rhombohedral K2Sn2O3 (R-3m) by r2SCAN meta-GGA -> formation energy from the elements -1.58 eV/atom
NbTmSr2O6 (Imm2, #44) by r2SCAN meta-GGA -> formation energy from the elements -3.39 eV/atom
ScSbS3 (P21/m, #11) by HSE06 hybrid DFT -> calculated Eg 1.33 eV
Mn23Th6 (Fm-3m, #225) by r2SCAN meta-GGA -> volume 18.3 A^3/atom [lab value: volume 16.93 Å³/atom (diffraction)]
half-Heusler BiCuMg (F-43m, #216) by r2SCAN meta-GGA -> volumetric mass density 7.66 g/cm³, E_hull (compound itself excluded from the hull) 29 meV atom⁻¹, crystal binding energy relative to isolated atoms 2.78 eV/atom, N(EF) 0.15 per eV per atom
Ru2MgP (Cmcm, #63) by r2SCAN meta-GGA -> magnetization M 0.00 Bohr magnetons per atom
Nb3Cl7 (Cmce, #64), start: r²SCAN by GW (G0W0 from r2SCAN) -> calculated Eg 1.85 eV
ilmenite-type SnTiO3 by r2SCAN+U+rVV10 -> G-modulus 30 GPa, modulus of elasticity 73 GPa
MnGe2Te4 (R-3m, #166) by r2SCAN, for the best-conducting or the mean polarisation (remark: above a zero of ε1 at 0.60 eV that is too damped to count) -> lowest plasmon excitation energy (polarization-averaged or polarized along the best-conducting direction) 16.81 eV
CaTaN2 (R-3m) by GGA-PBEsol -> volumetric mass density 8.77 g/cm³, E_hull (compound itself excluded from the hull) -46 meV atom⁻¹, N(EF) 0.30 per eV per atom
GdH2Cl (R-3m, #166) by r2SCAN+rVV10 -> magnetization M 0.00 Bohr magnetons per atom
CrAl3O6 (R3, #146) by r2SCAN meta-GGA -> volume 8.8 A^3/atom
Ca3(BO3)P (P63/mmc) by AMSET without the carriers' screening of phonons (r2SCAN's bands fitted to HSE06's, with spin-orbit coupling) -> μn at 600 K from AMSET 25 cm²/Vs, n-type PF_max at 600 K calculated with AMSET 5.8 μW/(cm K²), Seebeck coefficient calculated with AMSET at 600 K and an electron concentration of 10¹⁹ cm⁻³ -295 μV/K, maximum n-type thermoelectric figure of merit at 600 K for an assumed κL 0.27, AMSET-calculated n-type mobility at 600 K along the axis with the second-highest mobility 31 cm²/Vs, Fröhlich scattering rate for electrons in the pristine material at 600 K 185.8 per ps
Mg3NaRbO4 (Cm, #8) by TASK -> calculated direct–fundamental bandgap difference (TASK) 0.00 eV
Cd3Mg2Se5 (Cmc21, #36) by HSE06 hybrid DFT -> calculated Eg 2.32 eV
α-ditantalum carbide by r2SCAN, for the best-conducting or the mean polarisation (remark: above a zero of ε1 at 0.58 eV that is too damped to count) -> lowest plasmon excitation energy (polarization-averaged or polarized along the best-conducting direction) 22.66 eV
(211)-oriented Ga2ZnMg surface (Pnma, #62) by r2SCAN meta-GGA -> vacuum work function 4.11 eV
Ti3CBi (Pm-3m, #221) by Meep, on r2SCAN+rVV10 -> wire-grid PER at 193 nm 16.8 dB, pass-axis transmittance of the wire grid at 193 nm 31 %
ZrHf3O8 (I-42m, #121) by r2SCAN meta-GGA -> G-modulus 63 GPa, modulus of elasticity 171 GPa
PdTeIBr (P-1) by Boltzmann equation in r2SCAN+rVV10 -> proportion of κL due to wave-like phonon tunnelling at 300 K (Boltzmann equation, r2SCAN) 6.00 %, κph anisotropy ratio (max/min, 300 K, r2SCAN-BTE) 3.49, lowest directional κL at 300 K (r2SCAN+vdW) 0.62 W/m-K, r2SCAN+vdW average phonon linewidth-to-frequency ratio at 300 K 2.1 %, direction-averaged lattice contribution to the thermal conductivity at 300 K from Boltzmann transport theory at the r2SCAN level 1.43 W/m-K
Ir7Ru3 (C2/m, #12) by r2SCAN meta-GGA -> volumetric mass density 19.58 g/cm³, E_hull (compound itself excluded from the hull) 5 meV atom⁻¹, crystal binding energy relative to isolated atoms 6.91 eV/atom, N(EF) 0.83 per eV per atom
Ta3Se (P4/nmm, #129) by r2SCAN meta-GGA -> minimum over directions of the r2SCAN phonon-limited resistivity ρ at 300 K 26.67 uOhm cm, resistivity ratio of the least conductive to the most conductive direction at the r2SCAN level 11.71, phonon-limited resistivity at 77 K from the Ziman formula (r2SCAN) 6.50 uOhm cm, r2SCAN phonon-limited TCR at 300 K 0.355 % per K, Drude relaxation time at 300 K (r2SCAN) 8.7 fs, Drude plasma frequency calculated with r2SCAN 3.83 eV
FeSn4 (P4/mmm) by r2SCAN, for the best-conducting or the mean polarisation (remark: above a zero of ε1 at 0.76 eV that is too damped to count) -> lowest plasmon excitation energy (polarization-averaged or polarized along the best-conducting direction) 13.97 eV
cubic barium tin oxide (Pm-3m, #221) by HSE06 hybrid DFT -> calculated Eg^dir 3.05 eV, volumetric mass density 7.21 g/cm³, E_hull (compound itself excluded from the hull) -27 meV atom⁻¹ [lab value: smallest direct gap 3.5 eV (cubic perovskite, approximate), density 7.24 g/cm³ (cubic, 298 K)]
Ti6N (P-31m, #162) by r2SCAN meta-GGA -> electrical resistivity due to phonon scattering at 300 K in the direction of highest conductivity (r²SCAN plus any spin-orbit coupling correction) 70.47 uOhm cm
InTeS2 (R-3m, #166) by r2SCAN meta-GGA -> magnetization M 0.00 Bohr magnetons per atom
Th6Mn23-type Fe23Lu6 (Fm-3m, #225) by r2SCAN meta-GGA -> G-modulus 75 GPa, modulus of elasticity 189 GPa
Zn2GeS4 (I-42m, #121) by HSEsol -> formation energy from the elements -0.72 eV/atom
HfSiAs (P4/nmm, #129) by r2SCAN meta-GGA -> volumetric mass density 8.82 g/cm³, E_hull (compound itself excluded from the hull) 21 meV atom⁻¹, crystal binding energy relative to isolated atoms 5.38 eV/atom, N(EF) 0.30 per eV per atom
Ca2YNbO6 (P21/c) by r2SCANh, of the electrons alone, at long wavelengths -> birefringence Δn 0.026, optical refractive index 2.017
Sr3Be2O5 (P21/c) by r2SCAN meta-GGA -> magnetization M 0.00 Bohr magnetons per atom
Pd4SrSb2 (P42/mnm, #136) by r2SCAN meta-GGA -> magnetization M 0.00 Bohr magnetons per atom